DFT results

formula, space group, method, volume per atom [Å³ per atom], measured
orthorhombic GaMg6Li, Amm2, r²SCAN, 20.9, -
monoclinic Y8C3I9, C2/m, r2SCAN+rVV10, 29.2, -
tetragonal Pd4CsP3, P4/mmm, r²SCAN, 20.5, -
tetragonal SnInPd2Ba, P4/nmm, r²SCAN, 24.6, -
monoclinic Ba2KSbS4, Cm, r2SCAN+rVV10, 31.1, -
cubic OsLaNaH6, F-43m, r²SCAN, 10.9, -
monoclinic lithium tetrafluoroaurate (LiAuF4), P21/c, r2SCAN+rVV10, 12.4, LiAuF4 (C2/c): volume = 12.22 Å³/atom (diffraction)
hexagonal Rh6SrAs4, P-6m2, r²SCAN, 15.8, volume = 15.66 Å³/atom (diffraction)
trigonal PdRaH2, P3121, r²SCAN, 17.6, -
AgTe2, C2/m, r²SCAN, 28.0, -
cubic SnIrNb, F-43m, r²SCAN, 19.9, -
rhombohedral sodium niobium oxide (NaNbO3), R-3c, r2SCAN+rVV10, 11.7, NaNbO3 (Pbcm): volume = 11.89 Å³/atom (diffraction)
rhombohedral PrLi2Br3, R3m, r2SCAN+rVV10, 22.7, -
cubic K3TeF, Pm-3m, r²SCAN, 29.0, -
tetragonal Ni2YSb2, P4/nmm, r²SCAN, 19.2, -
cubic BeOs2Si, Fm-3m, r²SCAN, 11.8, -